Relaxed structures from a DFT study of interstitial Au in HfZrO4 (Cmmm)

They can include metastable forms and reference structures, such as a clean host or a free molecule. Learned potentials proposed many of the starting structures, and made any amorphous part.

A periodic cell (AuHf24O96Zr24, atomic moments summing to 0.8 μB), relaxed in r2SCAN with forces of up to 0.12 eV/Å left:
145
Lattice="-13.71 0 0 -6.855 -6.8707 9.7154 -6.855 6.8707 9.7154" pbc="T T T"
Hf -13.697 0.001 0.003
Zr -10.314 0.015 1.631
Zr -3.473 0.002 1.629
O -15.809 -0.018 3.227
Hf -13.731 -0.018 3.226
O -8.945 -0.027 3.232
Hf -6.868 -0.017 3.246
O -11.645 0 3.26
O -4.785 -0.004 3.253
O -13.794 1.298 4.818
O -10.215 2.095 4.814
Zr -13.729 3.417 4.845
Zr -6.82 3.426 4.843
Zr -13.71 -3.419 4.857
O -17.13 -2.108 4.866
O -10.278 -2.113 4.865
O -13.714 -1.324 4.864
O -6.862 -1.33 4.866
Zr -17.134 0.001 4.863
Zr -10.28 -0.016 4.856
O -6.846 1.316 4.851
O -3.43 2.115 4.861
O -12.378 3.047 6.376
Hf -10.198 3.328 6.445
O -8.165 3.363 6.446
Hf -10.284 -3.454 6.46
Hf -17.138 -3.44 6.478
O -15.054 -3.447 6.479
O -12.357 -3.448 6.471
O -8.2 -3.431 6.478
O -5.509 -3.44 6.479
O -15.792 -0.007 6.479
Hf -13.708 0.017 6.461
O -11.635 0.01 6.471
O -8.939 0.008 6.48
Hf -6.854 0.002 6.478
O -4.775 0.002 6.479
Hf -17.152 3.439 6.479
O -15.067 3.432 6.467
O -5.51 3.442 6.495
O -6.872 -5.552 8.094
O -13.722 -5.536 8.104
O -17.138 -4.76 8.095
O -10.22 -4.723 8.121
Zr -13.704 -3.421 8.093
Zr -6.857 -3.434 8.097
O -17.134 -2.114 8.094
O -10.289 -2.113 8.084
O -13.704 -1.325 8.084
O -6.86 -1.325 8.094
Zr -17.136 -0.004 8.097
Zr -10.29 -0.017 8.095
O -13.771 1.285 8.121
O -6.855 1.321 8.095
O -17.123 2.113 8.094
O -10.275 2.097 8.104
Zr -13.818 3.344 8.126
Zr -6.886 3.439 8.113
O -17.12 4.761 8.102
O -6.873 5.543 8.102
O -9.899 4.73 8.198
O -14.083 5.569 8.197
Hf -13.734 -6.845 9.73
O -11.629 -6.833 9.711
O -19.212 -3.442 9.706
Hf -17.132 -3.439 9.711
O -15.05 -3.434 9.713
O -12.357 -3.433 9.712
Hf -10.273 -3.408 9.732
O -8.195 -3.424 9.725
O -18.491 0.003 9.706
O -15.798 -0.014 9.725
Hf -13.72 -0.029 9.732
O -11.636 -0.006 9.712
O -8.942 -0.004 9.714
Hf -6.86 0.001 9.71
O -19.217 3.433 9.701
Hf -17.149 3.431 9.718
O -12.363 3.395 9.712
Hf -10.258 3.407 9.73
O -15.818 -6.781 9.766
O -8.925 -6.809 9.764
O -8.173 3.342 9.767
O -15.067 3.371 9.761
O -20.541 -5.554 11.338
O -17.153 -4.747 11.341
O -10.295 -4.749 11.337
Zr -20.544 -3.444 11.328
Zr -13.709 -3.443 11.334
O -17.137 -2.106 11.325
O -10.281 -2.104 11.346
O -20.566 -1.332 11.325
O -13.713 -1.334 11.346
Zr -17.158 0.006 11.329
Zr -10.284 0.005 11.333
O -20.549 1.308 11.341
O -13.699 1.311 11.337
O -17.162 2.116 11.339
Zr -20.532 3.418 11.344
Zr -13.669 3.43 11.343
O -17.141 4.769 11.317
O -10.296 4.756 11.325
O -20.561 5.535 11.318
O -13.696 5.547 11.325
O -13.723 -5.545 11.363
O -10.266 2.106 11.364
O -21.91 -3.456 12.929
Hf -17.125 -3.411 12.944
O -12.351 -3.438 12.943
Hf -20.579 -0.029 12.943
O -15.793 0.018 12.931
O -11.642 0 12.942
O -21.901 3.46 12.947
Hf -17.116 3.452 12.942
O -15.039 3.451 12.943
O -19.214 -3.423 12.965
O -15.041 -3.425 12.951
Hf -10.272 -3.438 12.956
O -22.663 -0.015 12.951
O -18.49 -0.015 12.965
Hf -13.721 0 12.956
O -19.203 3.434 12.976
O -12.352 3.437 12.966
Hf -10.269 3.45 12.962
O -20.636 1.339 14.526
O -17.053 2.135 14.533
O -17.099 -2.123 14.57
O -10.287 -2.109 14.576
O -20.601 -1.315 14.572
O -13.706 -1.33 14.576
Zr -17.122 0.016 14.562
Zr -10.319 0.006 14.559
O -13.707 1.318 14.576
O -10.292 2.117 14.566
Zr -13.712 3.431 14.576
O -18.475 0.394 16.087
O -15.781 0.001 16.182
Hf -13.695 -0.007 16.193
O -11.628 -0.009 16.21
O -22.683 0.068 16.161
Hf -20.65 0.112 16.157
Au -18.846 -1.712 16.99
Zr -23.961 -0.006 17.827
Zr -17.022 0.092 17.844
O -25.34 0 19.416

A periodic cell (AuHf24O96Zr24, charge +2, atomic moments summing to 0.9 μB), relaxed in r2SCAN:
145
Lattice="-13.71 0 0 -6.855 -6.8707 9.7154 -6.855 6.8707 9.7154" pbc="T T T"
O -2.045 0.038 0.058
Zr -10.312 0.014 1.638
Zr -3.447 -0.008 1.633
O -15.803 -0.002 3.224
Hf -13.719 0.02 3.226
O -11.638 0.009 3.248
O -8.938 -0.017 3.229
O -4.777 -0.013 3.236
Hf -6.858 -0.038 3.261
O -10.29 -2.099 4.838
O -13.711 -1.327 4.834
O -6.846 1.311 4.846
O -10.28 2.107 4.826
Zr -6.826 3.422 4.839
Zr -13.713 -3.42 4.85
O -3.435 -2.108 4.869
O -6.848 -1.331 4.869
Zr -10.279 -0.01 4.852
Zr -3.434 0.004 4.867
O -13.697 1.322 4.87
O -3.453 2.109 4.859
Hf -10.291 -3.38 6.442
Hf -13.705 -0.06 6.448
Hf -10.222 3.339 6.421
O -15.092 3.398 6.419
O -8.192 3.393 6.447
O -5.513 -3.453 6.491
Hf -17.144 -3.439 6.485
O -15.053 -3.442 6.471
O -12.365 -3.442 6.474
O -8.209 -3.412 6.469
O -15.787 -0.023 6.461
O -11.63 0.006 6.475
O -8.939 0.012 6.469
Hf -6.85 0.001 6.484
O -4.771 0.016 6.488
Hf -17.187 3.444 6.469
O -5.525 3.427 6.5
O -12.385 3.384 6.564
O -6.93 -5.56 8.093
O -13.722 -5.546 8.102
O -17.126 -4.76 8.098
O -10.199 -4.676 8.1
Zr -13.718 -3.429 8.097
Zr -6.874 -3.433 8.097
O -17.131 -2.113 8.097
O -10.299 -2.089 8.094
O -13.694 -1.345 8.098
O -6.862 -1.322 8.096
Zr -17.119 -0.003 8.095
Zr -10.275 -0.006 8.096
O -13.794 1.241 8.093
O -6.867 1.325 8.095
O -17.062 2.125 8.1
O -10.271 2.112 8.09
Zr -14.005 3.209 8.118
Zr -6.896 3.428 8.102
O -17.114 4.763 8.094
O -10.014 4.769 8.1
Au -11.996 5.153 8.096
O -13.978 5.537 8.092
O -6.878 5.543 8.098
O -15.8 -6.828 9.745
O -19.222 -3.451 9.705
Hf -17.143 -3.436 9.709
O -15.053 -3.447 9.724
O -12.363 -3.441 9.718
Hf -10.288 -3.375 9.744
O -8.206 -3.412 9.731
O -18.48 0.017 9.702
O -15.784 -0.024 9.724
O -11.628 0.007 9.719
O -8.939 0.008 9.721
Hf -6.849 0.004 9.707
O -12.405 3.262 9.698
O -19.242 3.434 9.698
O -8.206 3.388 9.743
Hf -17.196 3.45 9.724
Hf -20.516 6.862 9.723
Hf -13.771 -6.774 9.771
Hf -13.702 -0.055 9.751
Hf -10.259 3.321 9.772
O -15.103 3.413 9.79
O -20.54 -5.545 11.333
O -10.296 -4.757 11.322
O -17.146 -4.746 11.347
Zr -20.559 -3.439 11.325
Zr -13.713 -3.425 11.34
O -17.144 -2.104 11.324
O -20.558 -1.328 11.324
Zr -17.133 0.012 11.323
Zr -10.279 -0.015 11.343
O -20.561 1.316 11.344
O -13.72 1.303 11.339
O -17.164 2.117 11.331
O -10.333 4.744 11.293
O -17.165 4.769 11.33
O -20.547 5.548 11.334
O -13.669 5.552 11.294
O -13.713 -5.543 11.366
O -10.282 -2.108 11.359
O -13.703 -1.336 11.354
O -10.26 2.098 11.376
Zr -20.555 3.428 11.353
Zr -13.677 3.425 11.356
Hf -17.135 -3.396 12.931
O -12.355 -3.444 12.944
Hf -20.566 -0.028 12.928
O -18.488 -0.005 12.944
O -11.631 0.005 12.947
Hf -17.127 3.428 12.938
O -21.915 3.462 12.948
Hf -10.274 -3.455 12.966
O -21.9 -3.433 12.969
O -19.215 -3.422 12.956
O -15.055 -3.417 12.963
O -22.643 -0.026 12.96
O -15.797 -0.003 12.956
Hf -13.72 0.008 12.97
O -19.216 3.431 12.961
O -15.05 3.438 12.952
O -12.359 3.44 12.965
Hf -10.282 3.464 12.981
O -20.587 1.338 14.532
Zr -20.545 -3.428 14.559
O -17.179 -2.116 14.614
O -10.301 -2.113 14.573
O -20.515 -1.309 14.615
O -13.682 -1.333 14.577
Zr -17.171 0.011 14.552
Zr -10.293 0.008 14.555
O -13.684 1.319 14.577
O -17.128 2.133 14.568
O -10.287 2.12 14.564
Zr -13.715 3.424 14.585
O -15.744 0.023 16.117
Hf -20.588 0.115 16.136
O -22.641 0.048 16.165
Hf -13.652 -0.014 16.184
O -11.605 0.002 16.21
O -18.442 0.173 16.211
Zr -23.951 0.008 17.806
Zr -16.843 0.227 17.789
O -18.462 0.051 19.344
O -25.323 0.009 19.408

A periodic cell (AuHf24O96Zr24, charge +4, atomic moments summing to 0.9 μB), relaxed in r2SCAN with forces of up to 0.13 eV/Å left:
145
Lattice="-13.71 0 0 -6.855 -6.8707 9.7154 -6.855 6.8707 9.7154" pbc="T T T"
Hf -13.658 -0.011 0.017
O -2.046 0.021 0.09
Zr -3.425 -0.051 1.67
Zr -10.323 0.001 1.652
O -15.808 -0.001 3.214
Hf -13.701 0.048 3.234
O -8.935 -0.003 3.228
O -4.774 -0.032 3.237
O -11.634 0.005 3.256
Hf -6.855 -0.022 3.274
O -10.282 -2.118 4.836
O -13.72 -1.304 4.832
O -10.325 2.097 4.836
Zr -13.72 -3.391 4.857
Zr -6.851 -3.439 4.885
O -17.144 -2.115 4.873
O -6.848 -1.324 4.871
Zr -17.156 -0.005 4.888
Zr -10.271 -0.034 4.86
O -6.836 1.322 4.851
O -13.655 1.364 4.896
O -3.456 2.101 4.858
Hf -10.303 -3.381 6.444
Hf -13.694 -0.05 6.448
Hf -10.165 3.31 6.406
O -15.092 3.415 6.387
O -15.059 -3.457 6.47
O -5.522 -3.458 6.504
Hf -17.148 -3.446 6.491
O -12.373 -3.428 6.479
O -8.218 -3.423 6.463
O -15.778 -0.012 6.455
O -11.622 -0.01 6.48
O -8.934 0.026 6.468
Hf -6.847 0.008 6.487
O -4.764 0.02 6.501
Hf -17.19 3.446 6.459
O -8.183 3.412 6.454
O -5.516 3.436 6.499
O -12.355 3.634 6.741
O -13.719 -5.552 8.102
O -7.003 -5.572 8.091
O -17.131 -4.769 8.098
O -10.24 -4.701 8.098
Zr -13.727 -3.418 8.096
Zr -6.896 -3.427 8.097
O -17.119 -2.116 8.098
O -10.286 -2.102 8.095
O -13.707 -1.333 8.096
O -6.873 -1.319 8.095
Zr -17.097 -0.009 8.095
Zr -10.266 -0.017 8.097
O -13.753 1.265 8.095
O -6.861 1.334 8.094
O -16.988 2.136 8.101
O -10.273 2.117 8.09
Zr -14.122 3.196 8.124
Zr -6.861 3.431 8.101
O -17.094 4.757 8.095
O -10.053 4.782 8.096
Au -11.996 5.153 8.096
O -13.939 5.523 8.096
O -6.899 5.549 8.097
O -11.638 6.672 9.451
O -12.395 3.454 9.589
O -15.81 -6.847 9.738
O -19.229 -3.456 9.692
O -15.059 -3.462 9.724
Hf -17.146 -3.444 9.706
O -12.371 -3.425 9.712
Hf -10.298 -3.386 9.744
O -8.214 -3.423 9.736
Hf -13.689 -0.054 9.748
O -18.47 0.022 9.689
O -15.774 -0.013 9.729
O -11.619 -0.007 9.713
O -8.934 0.021 9.722
Hf -6.844 0.011 9.701
O -19.237 3.445 9.701
O -8.198 3.408 9.734
Hf -17.203 3.452 9.737
Hf -13.827 -6.745 9.786
Hf -10.201 3.288 9.791
O -15.113 3.428 9.832
O -20.537 -5.536 11.333
O -17.157 -4.758 11.342
O -10.337 -4.8 11.296
Zr -20.547 -3.431 11.303
Zr -13.722 -3.402 11.332
O -17.144 -2.112 11.321
O -20.558 -1.321 11.319
Zr -17.141 0.004 11.307
Zr -10.272 -0.044 11.335
O -20.552 1.328 11.335
O -13.671 1.343 11.31
O -17.172 2.109 11.333
O -10.319 4.723 11.296
O -13.677 5.573 11.295
O -13.668 -5.533 11.356
O -10.273 -2.131 11.36
O -13.71 -1.318 11.356
O -10.299 2.084 11.371
Zr -20.545 3.442 11.368
Zr -13.687 3.463 11.388
O -17.17 4.758 11.35
O -20.546 5.562 11.352
Hf -17.138 -3.413 12.918
O -12.358 -3.441 12.936
Hf -20.565 -0.01 12.911
O -18.487 -0.024 12.94
O -11.627 -0.002 12.94
O -21.916 3.449 12.948
Hf -17.14 3.401 12.946
O -15.047 3.434 12.945
Hf -10.292 -3.484 12.958
O -21.895 -3.434 12.978
O -19.219 -3.403 12.954
O -15.057 -3.433 12.964
O -22.641 -0.014 12.96
O -15.8 0.001 12.963
Hf -13.707 0.034 12.961
O -19.22 3.437 12.967
Hf -10.282 3.445 12.997
O -12.36 3.459 12.968
Zr -20.567 -3.385 14.522
Zr -13.67 -3.437 14.541
Zr -17.159 -0.027 14.52
Zr -10.302 -0.006 14.539
O -20.548 1.351 14.537
O -17.171 -2.138 14.613
O -10.301 -2.126 14.555
O -20.528 -1.288 14.612
O -13.677 -1.323 14.558
O -13.675 1.327 14.575
O -17.176 2.092 14.598
O -10.295 2.107 14.572
O -15.734 0.008 16.076
Hf -20.646 0.146 16.116
O -22.649 0.027 16.174
Hf -13.644 -0.017 16.17
O -11.61 -0.009 16.207
O -18.452 -0.019 16.319
Zr -23.987 0.004 17.807
Zr -16.726 0.239 17.784
O -25.332 -0.001 19.409

A periodic cell (AuHf24O96Zr24, charge +5), relaxed in r2SCAN:
145
Lattice="-13.71 0 0 -6.855 -6.8707 9.7154 -6.855 6.8707 9.7154" pbc="T T T"
Hf -13.649 -0.014 0.027
O -2.036 0.004 0.123
Zr -3.417 -0.062 1.703
Zr -10.318 -0.009 1.663
O -15.804 -0.001 3.227
O -8.931 -0.002 3.23
O -4.773 -0.037 3.25
Hf -13.697 0.055 3.238
O -11.633 -0.003 3.259
Hf -6.852 -0.008 3.283
O -10.274 -2.134 4.834
O -13.718 -1.302 4.834
O -10.331 2.086 4.831
Zr -13.726 -3.387 4.862
Zr -6.836 -3.429 4.902
O -17.141 -2.119 4.873
O -6.851 -1.317 4.872
Zr -17.155 -0.008 4.902
Zr -10.266 -0.049 4.862
O -6.833 1.331 4.856
O -13.644 1.374 4.902
O -3.462 2.099 4.857
Hf -10.308 -3.39 6.448
Hf -13.685 -0.046 6.448
Hf -10.147 3.282 6.4
O -15.1 3.429 6.356
O -15.059 -3.469 6.469
O -5.523 -3.462 6.511
Hf -17.148 -3.448 6.491
O -12.377 -3.415 6.479
O -8.225 -3.433 6.457
O -15.768 -0.003 6.458
O -11.616 -0.02 6.479
O -8.933 0.033 6.469
Hf -6.845 0.011 6.49
O -4.759 0.023 6.511
Hf -17.197 3.448 6.451
O -8.177 3.413 6.457
O -5.518 3.447 6.493
O -12.354 3.669 6.748
O -13.709 -5.551 8.096
O -7.054 -5.582 8.097
O -17.132 -4.774 8.096
O -10.274 -4.728 8.096
Zr -13.725 -3.409 8.097
Zr -6.911 -3.424 8.096
O -17.109 -2.118 8.097
O -10.277 -2.111 8.096
O -13.716 -1.325 8.096
O -6.884 -1.319 8.096
Zr -17.083 -0.012 8.096
Zr -10.268 -0.027 8.096
O -13.717 1.291 8.097
O -6.859 1.337 8.096
O -16.945 2.144 8.096
O -10.283 2.116 8.096
Zr -14.178 3.201 8.096
Zr -6.84 3.435 8.097
O -17.077 4.753 8.096
O -10.054 4.784 8.096
Au -11.994 5.154 8.096
O -13.935 5.522 8.096
O -6.914 5.552 8.096
O -12.354 3.67 9.444
O -11.635 6.637 9.444
O -15.813 -6.849 9.736
O -19.233 -3.461 9.681
O -15.06 -3.469 9.724
Hf -17.148 -3.448 9.702
O -12.377 -3.416 9.714
Hf -10.308 -3.39 9.744
O -8.225 -3.432 9.735
O -18.47 0.024 9.682
O -15.768 -0.003 9.735
Hf -13.685 -0.046 9.745
O -11.616 -0.021 9.714
O -8.933 0.033 9.723
Hf -6.845 0.011 9.702
O -19.228 3.447 9.701
Hf -17.197 3.447 9.742
O -8.177 3.413 9.735
O -18.473 6.859 9.7
Hf -13.843 -6.718 9.792
Hf -10.148 3.282 9.793
O -15.1 3.43 9.836
O -20.53 -5.535 11.335
O -17.159 -4.767 11.336
O -10.348 -4.81 11.29
Zr -20.547 -3.429 11.291
Zr -13.727 -3.387 11.331
O -17.141 -2.119 11.32
O -20.561 -1.317 11.32
Zr -17.155 -0.008 11.291
Zr -10.266 -0.049 11.331
O -20.543 1.331 11.336
O -13.644 1.374 11.29
O -17.17 2.099 11.335
O -10.31 4.715 11.295
O -13.682 5.59 11.294
O -13.66 -5.522 11.361
O -10.274 -2.134 11.358
O -13.718 -1.302 11.359
O -10.329 2.086 11.361
Zr -20.528 3.444 11.378
Zr -13.721 3.496 11.419
O -17.163 4.745 11.361
O -20.539 5.559 11.362
O -19.219 -3.399 12.943
Hf -17.14 -3.429 12.91
O -12.359 -3.433 12.933
Hf -20.562 -0.007 12.91
O -18.483 -0.037 12.942
O -11.632 -0.003 12.933
O -21.915 3.437 12.946
O -15.043 3.435 12.942
Hf -10.295 -3.491 12.954
O -21.898 -3.436 12.966
O -15.061 -3.434 12.963
O -22.641 -0.002 12.963
O -15.804 -0.001 12.966
Hf -13.697 0.054 12.955
O -19.214 3.437 12.975
Hf -17.15 3.38 12.953
Hf -10.284 3.442 12.999
O -12.364 3.472 12.965
Zr -20.576 -3.374 14.489
Zr -13.673 -3.427 14.531
O -10.307 -2.125 14.547
O -13.683 -1.311 14.547
Zr -17.126 -0.061 14.489
Zr -10.318 -0.01 14.53
O -20.517 1.349 14.547
O -17.165 -2.156 14.613
O -20.537 -1.281 14.613
O -13.676 1.335 14.573
O -17.204 2.061 14.618
O -10.304 2.104 14.572
O -15.745 0.004 16.07
Hf -20.698 0.152 16.115
O -22.668 0.022 16.172
Hf -13.649 -0.013 16.166
O -11.618 -0.012 16.209
O -18.49 -0.234 16.464
Zr -24.005 -0.001 17.812
Zr -16.663 0.235 17.812

A periodic cell (AuHf24O96Zr24, charge -4, atomic moments summing to 0.7 μB), relaxed in r2SCAN with forces of up to 0.13 eV/Å left:
145
Lattice="-13.71 0 0 -6.855 -6.8707 9.7154 -6.855 6.8707 9.7154" pbc="T T T"
Zr -10.339 -0.007 1.629
Zr -3.46 -0.025 1.565
O -8.948 -0.072 3.231
O -15.81 -0.024 3.212
Hf -6.86 -0.024 3.235
Hf -13.737 0.019 3.253
O -11.649 -0.034 3.277
O -4.783 -0.041 3.25
Zr -17.122 -0.022 4.844
O -13.778 1.351 4.79
O -10.196 2.02 4.824
Zr -6.842 3.425 4.842
Zr -13.725 -3.357 4.863
O -10.29 -2.204 4.9
O -17.123 -2.128 4.866
O -13.74 -1.272 4.886
O -6.873 -1.345 4.873
Zr -10.276 -0.122 4.872
O -6.834 1.297 4.854
O -3.436 2.086 4.855
Hf -10.381 -3.882 6.478
Hf -17.172 -3.467 6.477
O -8.235 -3.547 6.477
O -15.078 -3.443 6.476
O -12.384 -3.369 6.477
O -5.539 -3.436 6.477
O -15.788 0.02 6.478
O -11.632 -0.036 6.476
O -8.923 -0.04 6.478
Hf -6.843 -0.006 6.477
O -4.766 -0.031 6.477
Hf -13.691 0.197 6.477
O -12.295 2.847 6.474
O -15.076 3.344 6.477
Hf -10.185 3.316 6.479
O -8.125 3.311 6.477
Hf -17.117 3.407 6.477
O -5.493 3.413 6.477
Zr -13.655 3.569 8.031
O -6.839 -5.564 8.113
O -13.729 -5.49 8.113
O -17.16 -4.771 8.092
Zr -6.912 -3.454 8.103
Zr -13.727 -3.357 8.091
O -10.29 -2.204 8.054
O -17.124 -2.128 8.088
O -13.74 -1.272 8.068
O -6.872 -1.345 8.081
Zr -10.279 -0.122 8.082
Zr -17.125 -0.022 8.111
O -6.833 1.297 8.1
O -10.196 2.02 8.131
O -17.146 2.087 8.099
Zr -6.841 3.425 8.113
O -17.126 4.741 8.092
O -6.838 5.523 8.095
O -13.776 1.352 8.164
O -9.898 4.647 8.205
O -10.065 -4.808 8.301
O -14.2 5.626 8.279
Hf -13.76 -6.836 9.715
Hf -17.138 -3.452 9.723
O -19.21 -3.437 9.694
O -15.046 -3.426 9.725
O -12.343 -3.433 9.677
Hf -10.243 -3.41 9.712
O -8.948 -0.071 9.722
O -18.493 -0.041 9.704
O -15.81 -0.024 9.742
Hf -13.737 0.02 9.701
O -11.649 -0.036 9.678
Hf -6.861 -0.023 9.718
O -19.181 3.434 9.709
Hf -17.078 3.403 9.719
O -15.035 3.405 9.748
Hf -10.22 3.383 9.7
O -12.303 3.5 9.679
O -18.509 6.83 9.707
O -11.679 6.809 9.7
Hf -6.899 6.849 9.72
O -15.861 -6.727 9.789
O -8.164 -3.377 9.774
O -8.127 3.339 9.776
O -8.933 6.814 9.753
O -20.533 -5.55 11.326
O -17.174 -4.782 11.312
O -10.302 -4.778 11.344
Zr -13.644 -3.443 11.329
O -17.128 -2.14 11.326
O -20.563 -1.319 11.337
O -13.692 -1.334 11.328
Zr -10.339 -0.006 11.326
O -20.55 1.327 11.29
O -13.677 1.321 11.344
O -17.156 2.093 11.326
Zr -20.499 3.428 11.341
Zr -13.649 3.444 11.29
O -10.274 4.731 11.345
O -17.137 4.758 11.293
O -20.547 5.536 11.341
O -13.708 5.553 11.331
O -13.697 -5.544 11.382
Zr -20.506 -3.428 11.378
O -10.283 -2.112 11.377
Zr -17.17 -0.025 11.39
O -10.318 2.089 11.357
O -21.89 -3.465 12.922
O -14.983 -3.531 12.894
O -15.788 -0.056 12.917
Hf -13.754 -0.022 12.95
O -22.715 0.14 12.88
O -21.9 3.445 12.945
Hf -10.282 3.418 12.947
O -15.019 3.494 12.895
Hf -17.076 -3.49 12.973
Hf -10.225 -3.468 12.951
O -19.161 -3.371 12.991
O -12.327 -3.436 12.961
O -18.534 -0.064 12.972
Hf -20.615 0.032 12.952
O -11.654 -0.04 12.963
O -19.197 3.439 12.992
O -12.355 3.434 12.977
Hf -17.097 3.46 12.958
O -21.055 -1.242 14.395
O -16.918 2.063 14.37
O -16.758 -2.223 14.465
Zr -10.282 -0.032 14.544
Zr -20.514 -3.302 14.637
O -23.982 -2.13 14.578
O -13.694 -1.348 14.575
O -13.694 1.307 14.557
O -20.587 1.381 14.555
O -10.305 2.099 14.578
Zr -13.767 3.416 14.566
Zr -17.192 -0.082 14.653
Au -18.901 -1.639 16.196
O -15.719 0.001 16.193
Hf -13.704 -0.008 16.193
O -11.615 -0.013 16.192
O -22.706 0.078 16.193
Hf -20.701 0.133 16.19
O -18.192 1.039 16.192
Zr -17.19 -0.084 17.733
Zr -23.993 -0.031 17.84

A periodic cell (AuHf24O96Zr24, charge +1), relaxed in r2SCAN:
145
Lattice="-13.71 0 0 -6.855 -6.8707 9.7154 -6.855 6.8707 9.7154" pbc="T T T"
Hf -13.657 -0.001 0.003
O -11.6 0.015 0.02
Zr -10.227 0.018 1.623
Zr -3.226 0.232 1.611
Hf -13.664 0 3.241
O -11.604 0.014 3.223
O -15.754 0.05 3.269
O -8.927 0.075 3.271
Hf -6.864 0.113 3.293
O -4.736 0.275 3.273
O -10.287 -2.092 4.845
O -3.473 -2.107 4.812
O -13.69 -1.327 4.845
O -6.793 -1.314 4.812
Zr -13.686 -3.443 4.871
Zr -10.29 0.025 4.87
Zr -3.44 0.029 4.863
O -13.687 1.324 4.857
O -6.89 1.34 4.912
O -10.278 2.138 4.878
O -17.091 2.152 4.879
Zr -13.705 3.431 4.854
Hf -17.127 -3.385 6.498
O -15.047 -3.397 6.472
O -12.348 -3.438 6.485
Hf -10.26 -3.422 6.463
O -8.185 -3.42 6.477
O -5.496 -3.427 6.482
O -15.789 0.001 6.478
Hf -13.714 0.004 6.463
O -11.627 0.018 6.485
O -8.927 -0.023 6.473
Hf -6.848 -0.034 6.498
O -4.769 0.006 6.481
Hf -17.119 3.446 6.498
O -12.352 3.443 6.474
O -5.496 3.437 6.479
O -15.042 3.45 6.48
Hf -10.273 3.486 6.464
O -8.196 3.479 6.489
O -13.739 -5.541 8.064
O -6.829 -5.546 8.103
O -17.128 -4.734 8.087
O -10.239 -4.715 8.085
Zr -13.703 -3.434 8.091
Zr -6.847 -3.44 8.102
O -17.135 -2.093 8.11
O -10.275 -2.083 8.078
O -13.696 -1.338 8.076
O -6.842 -1.326 8.111
Zr -17.128 0.021 8.102
Zr -10.271 0.012 8.09
O -13.733 1.296 8.086
O -6.845 1.315 8.087
O -17.148 2.127 8.104
O -10.238 2.121 8.062
Zr -13.677 3.417 8.089
Zr -6.841 3.428 8.092
O -17.143 4.778 8.113
O -10.329 4.772 8.145
O -13.645 5.55 8.143
O -6.833 5.545 8.114
O -15.773 -6.815 9.696
Hf -13.702 -6.785 9.674
O -8.893 -6.82 9.683
O -11.584 -6.628 9.689
O -19.209 -3.436 9.722
Hf -17.128 -3.426 9.724
O -15.042 -3.429 9.715
O -12.35 -3.43 9.71
Hf -10.271 -3.366 9.684
O -8.191 -3.404 9.713
Hf -13.7 -0.059 9.682
Hf -20.554 0.008 9.724
O -18.475 0.021 9.724
O -15.782 -0.022 9.71
O -11.624 0.012 9.712
O -8.932 0.011 9.714
O -12.391 3.207 9.694
O -19.231 3.436 9.737
O -15.082 3.408 9.677
Hf -10.274 3.363 9.675
O -8.202 3.397 9.695
Hf -17.176 3.457 9.717
O -20.581 -5.544 11.336
O -13.706 -5.536 11.333
O -17.122 -4.747 11.337
O -10.194 -4.656 11.332
Zr -20.555 -3.423 11.335
Zr -13.697 -3.424 11.338
O -17.128 -2.104 11.34
O -10.288 -2.079 11.341
O -20.557 -1.315 11.339
O -13.681 -1.341 11.342
Zr -17.12 0.006 11.335
Zr -10.273 0.003 11.338
O -13.791 1.235 11.332
O -20.567 1.328 11.336
O -17.088 2.128 11.336
O -10.263 2.115 11.333
Zr -13.914 3.214 11.326
Zr -20.607 3.435 11.338
O -17.113 4.775 11.339
O -10.013 4.77 11.348
O -20.574 5.548 11.338
Au -11.994 5.158 11.42
O -13.971 5.555 11.353
O -19.227 3.436 12.938
O -21.902 -3.409 12.959
O -19.209 -3.438 12.952
Hf -17.129 -3.429 12.954
O -15.042 -3.437 12.961
O -12.351 -3.437 12.966
Hf -10.272 -3.379 12.99
O -22.642 0.017 12.962
Hf -20.554 0.01 12.953
O -18.474 0.022 12.95
O -15.781 -0.015 12.962
Hf -13.699 -0.043 12.993
O -11.623 0.019 12.965
O -12.385 3.176 12.983
Hf -10.258 3.335 13.009
O -21.904 3.382 12.985
O -15.077 3.406 12.99
Hf -17.17 3.453 12.958
Zr -13.702 -3.424 14.586
O -23.988 -2.089 14.593
O -17.133 -2.093 14.565
O -20.552 -1.326 14.564
O -13.694 -1.333 14.594
Zr -23.981 0.002 14.587
Zr -17.124 0.021 14.568
O -20.551 1.314 14.592
O -13.736 1.299 14.595
O -23.941 2.111 14.625
O -17.144 2.128 14.572
Zr -13.678 3.422 14.577
O -22.633 -0.027 16.204
Hf -20.555 -0.034 16.18
O -18.476 0.009 16.19
O -15.785 0 16.195
Hf -13.709 0.004 16.213
O -11.622 0.014 16.194
Zr -23.988 0.025 17.809
Zr -17.148 0.034 17.803
